First-principles data

Crystal, Space group, System, Functional, Remark, Result, measured
RhAs3, Im-3, (310) slab, r²SCAN+rVV10, -, surface energy 1.5 J/m2, -
beta-Nb2N, -, (10-11) slab, r2SCAN meta-GGA, -, surface energy 2.7 J/m2, -
La7MnTa8O8N16, P1, -, HSE06 hybrid DFT, the magnetic order is undecided, largest atomic moment 3.29 μB; magnetisation 0.09 T; lead of parallel spins over the best other order 0.0 meV per magnetic atom, -
AsTeSe2, P1, -, optB86b-vdW, -, volume 30 Å³/atom, -
Co2Al5, P63/mmc, -, r2SCAN meta-GGA, -, "spin polarisation of the current, negative for the minority spin 0.00 %; lowest plasma frequency of any direction 1.77 eV; highest plasma frequency of any direction 2.47 eV; resistivity times mean free path 46.2 10⁻¹⁶ Ω m²; resistivity times mean free path, along the best axis 39.8 10⁻¹⁶ Ω m²; resistivity times mean free path, along the worst axis 67.8 10⁻¹⁶ Ω m²", -
ScIr6Si4, P-6m2, -, r2SCAN meta-GGA, -, shear modulus 108 GPa; Young's modulus 286 GPa, -
Ca6Al2O, C2/m, (100) slab, r2SCAN meta-GGA, -, surface energy 0.7 J/m2, -
Zr6Pb2O, P4/mnc, (100) slab, r2SCAN meta-GGA, -, surface energy 1.4 J/m2, -
Bi7O5F11, C2, -, HSE06 hybrid DFT, -, computed least direct gap 5.31 eV, band gap = 4.05 eV (UV-vis diffuse reflectance)
SrGa2O4, P6322, -, HSE06 hybrid DFT, -, computed least direct gap 4.44 eV, -
CuGe12Si16P3, P1, interstitial Zn (Zn_i), r2SCAN meta-GGA, -, voltage for one added Zn atom -0.41 V; volume that one added Zn atom takes up 19.7 Å³; change of the cell's net moment with one Zn atom added 0.00 μB, -
Ba7U7O24, P1, -, r²SCAN+U, the magnetic order is undecided, largest atomic moment 1.63 μB; magnetisation 0.04 T; lead of parallel spins over the best other order -4 meV per magnetic atom, -
K4Nb3O10, I4/mmm, (001) surface, r2SCAN meta-GGA, -, work function 4.4 eV, -
Ni2AsTe2, P63/mmc, -, r²SCAN+rVV10, -, bulk modulus 44 GPa, -
CoIn3, P42/mnm, -, "phonons alone in r²SCAN, at 300 K", -, mean free path of electrons at 300 K in r2SCAN 11.0 nm, -
Ac2SnTe, I41/amd, (101) slab, r²SCAN+rVV10, -, work function 3.2 eV, -
BiAl2Se4, P4/nnc, -, HSE06 hybrid DFT, -, computed least direct gap 3.05 eV; computed band gap with spin-orbit coupling 2.09 eV, -
Sc3MgRu2, P4/mmm, -, r2SCAN meta-GGA, -, volume 19 Å³/atom, -
Nb2Ni3Si Laves phase, -, -, r2SCAN meta-GGA, -, formation energy -0.5 eV/atom, -
LaPd6Si4, P-6m2, -, DFT-LDA, -, volume 15 Å³/atom, -
Pd4AgGa, C2/m, (11-2) slab, the study of adsorption in the RPA (on RPBE's orbitals and structures), -, "energy of CO on one atom less that at its best other site, in the RPA 0.04 eV", -
Ca2Fe7O11, C2/m, -, r²SCAN+U+rVV10, -, largest atomic moment 3.86 μB; magnetisation 0.00 T; lead of parallel spins over the best other order -96 meV per magnetic atom, -
LiAlCl4, P-42c, -, r2SCAN meta-GGA, -, volume 26 Å³/atom, LiAlCl4 (P21/c): volume = 24.63 Å³/atom (diffraction)
Y2Mo4O15, P21/c, V on Y's site, "r²SCAN, against HSE06's band edges", -, "defect's donor level, below the conduction-band bottom 2.40 eV; defect's acceptor level, above the valence-band top 4.03 eV; defect's deepest level, from the nearer band edge 2.40 eV", -
Sc2Te3, Fddd, -, "the study of doping limits (r²SCAN+rVV10, against HSE06's band edges)", -, p-type doping limit above the valence-band top -0.34 eV; n-type doping limit below the conduction-band bottom -0.63 eV; lower doping limit -0.63 eV, -
HfTa3Ga2, P4/mmm, -, r2SCAN meta-GGA, -, magnetic moment 0.0 μB/atom, -
Sc5Ge2, C2/c, (110) slab, r²SCAN+rVV10, -, work function 3.1 eV, -
Ni3TeO6, R3, -, r²SCAN+U, -, shear modulus 87 GPa; Young's modulus 224 GPa, -
Hf4C3N, R-3m, (01-18) surface, r²SCAN+rVV10, -, work function 3.3 eV, -
BaZnAsF, P4/nmm, -, r²SCAN+rVV10, -, magnetic moment 0.0 μB/atom, -
Mg2HgZnS4, I-42m, carriers: electrons, "a model fitted to full electron-phonon transport (PBEsol, on bands fitted to HSE06's)", -, "best power factor with electrons, as a mean over directions, by a model fitted to full matrix elements 3.3 μW/(cm K²)", -
witherite (BaCO3), -, -, "an optimally tuned hybrid (PBE-based, with a spin-orbit correction)", -, "computed excess of the least direct gap over the band gap, by the optimally tuned hybrid 0.00 eV", -